Calculated properties

Within DFT-r2SCAN, neutral B(As) in cristobalite-type BAsO4 (#82) (30-atom cell, from the pure elements) is found to have a formation enthalpy of 0.91 eV.
Within vdW-DF-C09, neutral V(Se) (site 2 of 7) in W4SSe7 (#156) (36-atom cell, from the pure elements) (remark: doubtful: it includes the strain energy of another functional's geometry) is found to have a formation enthalpy of 2.99 eV.
BiSb5As6 (#8) was studied in DFT-PBE, where its atomic volume equals 27.4 A^3/atom.
Within DFT-r2SCAN, the (010) surface of In3PAsSb (Cm) (4.4 Å film) is found to have a γ_surf of 0.44 J m-2.
Sc substituting for Zr in tetragonal ZrOS (P4/nmm) (1 in 8) was studied in r2SCAN+D3(BJ), where its ΔE_sub equals 1.15 eV.
Within DFT-PBEsol, neutral V(Al) (site 1 of 3) in WAl5 (#182) (36-atom cell, Al-rich) is found to have a formation enthalpy of 1.82 eV.
CrBr3 (#148) was studied in SCAN, where its net spin moment equals 0.75 μB/atom. As measured, it has a saturation moment per atom of 0.75 μB.
rock-salt GaN (Fm-3m) was studied in DFT-PBEsol, where its unit-cell edge length a equals 4.223 angstrom, its density equals 7.387 g/cc, its average nearest-neighbor distance equals 2.111 angstrom and its average distance from Ga to its 6 nearest neighbors equals 2.111 angstrom. In experiments on GaN (wurtzite, P63mc), the density is 6.1 g/cm³ (300 K).
Within DFT-HSE06, GeSi2 (#164) (under +1% of biaxial strain in the (0001) plane ({111} on the underlying cubic axes)) is found to have a computed width of the largest electronic gap close to E_F of 1.087 eV and a computed gap between the highest occupied and lowest unoccupied levels of 1.087 eV.
Within vdW-DF-C09, a neutral Ru vacancy in RuNiGe4 (R-3m) (24-atom cell, from the pure elements) (remark: doubtful: it includes the strain energy of another functional's geometry) is found to have a formation enthalpy of 0.53 eV.
A sheet of PbO (#129) (1 layer) was studied in DFT (LDA), where its electron affinity χ equals 2.40 eV.
The (110) surface of HfSiO4 (I41/amd) (11.6 Å film) was studied in DFT (LDA) (remark: doubtful: it includes the strain energy of another functional's geometry), where its γ_surf equals 1.78 J m-2.
The (110) surface of NbFeZn2 (P4/mmm) (5.8 Å film) was studied in DFT-PBEsol, where its computed bandgap energy equals 0.00 eV.
Within DFT-PBEsol, Sn substituting for Al (site 1 of 3) in GaAl3O6 (R3) (1 in 12) is found to have a net spin magnetisation per cell of 0.924 Bohr magnetons and a maximum local spin moment of 0.308 Bohr magnetons.
Within DFT (LDA), AlGa2B3P6 (#8) is found to have an orientationally averaged effective hole mass (harmonic average) of 0.287 m0.
Within DFT-PBE, the (1 1 0) facet of RbKCl2 (#123) (13.1 Å film) is found to have a γ_surf of 0.11 J m-2.
Within PET-MAD-S 1.6 (machine-learned potential), the (11-20) facet of GaTaC2 (#160) (8.6 Å film) is found to have a γ_surf of 2.07 J m-2.
Within PET-MAD-S 1.6+D3(BJ) (machine-learned potential), tetradymite-type Sb2SeTe2 (#166) is found to have an atomic volume of 31.1 A^3/atom. Measurements on it find a volume of 30.32 Å³/atom (302 K, diffraction).
Within DFT-PBEsol, the (1 0 0) facet of In3P2Sb (#119) (4.3 Å film) is found to have an E_vac − E_VBM of 4.74 eV.
A sheet of CaCdBr4 (#10) (2 layers) was studied in DFT (LDA), where its electron affinity χ equals 4.49 eV.
Within DFT-PBEsol, Sr2Ca2SnGe (#31) is found to have a formation energy from the elements of -0.66 eV per atom.
Within DFT-PBE, a neutral Ge vacancy in TiGeO4 (Cmmm) (24-atom cell) is found to have an average nearest-neighbor outward relaxation at the defect site of 0.209 angstrom and a maximum atomic displacement in the host lattice of 0.499 angstrom.
Within PET-OMAD-S (machine-learned potential), a sheet of MoWTe4 (C2/m) (1 layer) (remark: doubtful: it includes the strain energy of another functional's geometry) is found to have a formation energy from the elements of -0.10 eV per atom.
Within DFT-r2SCAN, neutral V(Ni) in RuNiAl2 (#123) (32-atom cell, from the pure elements) is found to have a formation enthalpy of 1.43 eV.